DFT results

According to r2SCAN+DMFT at 600 K with no U on the anions, NdCrO3 (Pnma) (remark: 4f levels left out) has an optical absorption edge of the insulator at α = 5 μm⁻¹ from dynamical mean-field theory of 2.6 eV, a fraction of incident solar energy absorbed by the 200 nm insulating layer in DMFT of 16 %, an α(633 nm) from DMFT of 0.0 per μm, a 633 nm optical reflectivity within DMFT of 17 % and a paramagnetic-phase gap from DMFT optics of 2.1 eV. In experiments on it, the optical gap is 3.1 eV (at room temperature, from a Tauc plot of absorption, on a polycrystal). At the PBEsol+DMFT at 600 K with no U on the anions level, FeTiSbO6 (P42nm) shows an optical absorption edge of the insulator at α = 5 μm⁻¹ from dynamical mean-field theory of 1.9 eV, an α(633 nm) from DMFT of 5.6 per μm, a 633 nm optical reflectivity within DMFT of 20 %, a paramagnetic-phase gap from DMFT optics of 1.2 eV and a fraction of incident solar energy absorbed by the 200 nm insulating layer in DMFT of 43 %. According to PBEsol+DMFT at 600 K with no U on the anions, CoSn(BO3)2 (R-3) has an optical absorption edge of the insulator at α = 5 μm⁻¹ from dynamical mean-field theory of 4.0 eV, an α(633 nm) from DMFT of 0.0 per μm, a 633 nm optical reflectivity within DMFT of 11 %, a paramagnetic-phase gap from DMFT optics of 2.8 eV and a fraction of incident solar energy absorbed by the 200 nm insulating layer in DMFT of 1 %. At the PBEsol+DMFT at 600 K with no U on the anions level, CoCrO4 (Cmcm) shows an optical absorption edge of the insulator at α = 5 μm⁻¹ from dynamical mean-field theory of 1.7 eV, an α(633 nm) from DMFT of 11.4 per μm, a 633 nm optical reflectivity within DMFT of 26 %, a paramagnetic-phase gap from DMFT optics of 1.6 eV and a fraction of incident solar energy absorbed by the 200 nm insulating layer in DMFT of 51 %. At the r2SCAN+DMFT at 600 K with no U on the anions level, Ti2Si2O7 (C2/m) shows an optical absorption edge of the insulator at α = 5 μm⁻¹ from dynamical mean-field theory of 5.5 eV, a fraction of incident solar energy absorbed by the 200 nm insulating layer in DMFT of 13 %, an α(633 nm) from DMFT of 1.1 per μm and a 633 nm optical reflectivity within DMFT of 9 %. According to PBEsol+DMFT at 600 K with no U on the anions, hübnerite (MnWO4) has an optical absorption edge of the insulator at α = 5 μm⁻¹ from dynamical mean-field theory of 2.6 eV, an α(633 nm) from DMFT of 0.0 per μm, a 633 nm optical reflectivity within DMFT of 19 %, a paramagnetic-phase gap from DMFT optics of 2.4 eV and a fraction of incident solar energy absorbed by the 200 nm insulating layer in DMFT of 15 %. At the r2SCAN+DMFT at 600 K with no U on the anions level, NiAsO3 (P1) shows an optical absorption edge of the insulator at α = 5 μm⁻¹ from dynamical mean-field theory of 3.8 eV, a fraction of incident solar energy absorbed by the 200 nm insulating layer in DMFT of 1 %, an α(633 nm) from DMFT of 0.0 per μm, a 633 nm optical reflectivity within DMFT of 12 % and a paramagnetic-phase gap from DMFT optics of 3.5 eV. According to r2SCAN+DMFT at 600 K with no U on the anions, Na3V3O8 (P-3) has an optical absorption edge of the insulator at α = 5 μm⁻¹ from dynamical mean-field theory of 2.0 eV, a solar-weighted absorptance of a 200 nm layer from dynamical mean-field theory of 42.8 %, an α(633 nm) from DMFT of 4.9 per μm and a 633 nm optical reflectivity within DMFT of 18 %. According to r2SCAN+DMFT at 600 K with no U on the anions, rock-salt NiO has an optical absorption edge of the insulator at α = 5 μm⁻¹ from dynamical mean-field theory of 4.4 eV, a fraction of incident solar energy absorbed by the 200 nm insulating layer in DMFT of 0.00 %, an α(633 nm) from DMFT of 0.0 per μm, a 633 nm optical reflectivity within DMFT of 11 % and a paramagnetic-phase gap from DMFT optics of 3.0 eV. Experiment gives NiO (Fm-3m) a band gap of 4.2 eV (rocksalt). According to r2SCAN+DMFT at 600 K with no U on the anions, MgNi2O3 (Immm) has an optical absorption edge of the insulator at α = 5 μm⁻¹ from dynamical mean-field theory of 4.5 eV, a fraction of incident solar energy absorbed by the 200 nm insulating layer in DMFT of 0.00 %, an α(5000 nm) from DMFT of 0.0 per μm, a 5000 nm optical reflectivity within DMFT of 9 % and a computed paramagnetic-state gap in the dynamical mean-field theory calculation of optical properties of 3.4 eV. According to PBEsol+DMFT at 600 K with no U on the anions, spinel CoFe2O4 has an optical absorption edge of the insulator at α = 5 μm⁻¹ from dynamical mean-field theory of 3.5 eV, an α(633 nm) from DMFT of 0.0 per μm, a 633 nm optical reflectivity within DMFT of 10 %, a paramagnetic-phase gap from DMFT optics of 2.9 eV and a solar-weighted absorptance of a 200 nm layer from dynamical mean-field theory of 2.8 %. According to r2SCAN+DMFT at 600 K with no U on the anions, fresnoite-type Rb2V3O8 has an optical absorption edge of the insulator at α = 5 μm⁻¹ from dynamical mean-field theory of 1.9 eV, a fraction of incident solar energy absorbed by the 200 nm insulating layer in DMFT of 36 %, an α(633 nm) from DMFT of 5.2 per μm, a 633 nm optical reflectivity within DMFT of 12 % and a paramagnetic-phase gap from DMFT optics of 1.2 eV. At the PBEsol+DMFT at 600 K with no U on the anions level, MgCoPt6O12 (Pmmm) shows an optical absorption edge of the insulator at α = 5 μm⁻¹ from dynamical mean-field theory of 0.8 eV, an α(633 nm) from DMFT of 19.7 per μm, a 633 nm optical reflectivity within DMFT of 36 %, a paramagnetic-phase gap from DMFT optics of 0.5 eV and a fraction of incident solar energy absorbed by the 200 nm insulating layer in DMFT of 83 %. At the PBEsol+DMFT at 600 K with no U on the anions level, Fe2O3 (Ia-3) shows an optical absorption edge of the insulator at α = 5 μm⁻¹ from dynamical mean-field theory of 3.3 eV, an α(633 nm) from DMFT of 0.0 per μm, a 633 nm optical reflectivity within DMFT of 11 %, a paramagnetic-phase gap from DMFT optics of 3.1 eV and a solar-weighted absorptance of a 200 nm layer from dynamical mean-field theory of 3.6 %. In the lab, it shows a band gap of 1.9 eV (β). According to PBEsol+DMFT at 600 K with no U on the anions, CaFe3Si4O12 (C2) has an optical absorption edge of the insulator at α = 5 μm⁻¹ from dynamical mean-field theory of 5.2 eV, an α(633 nm) from DMFT of 0.0 per μm, a 633 nm optical reflectivity within DMFT of 8 %, a paramagnetic-phase gap from DMFT optics of 2.2 eV and a solar-weighted absorptance of a 200 nm layer from dynamical mean-field theory of 0.4 %.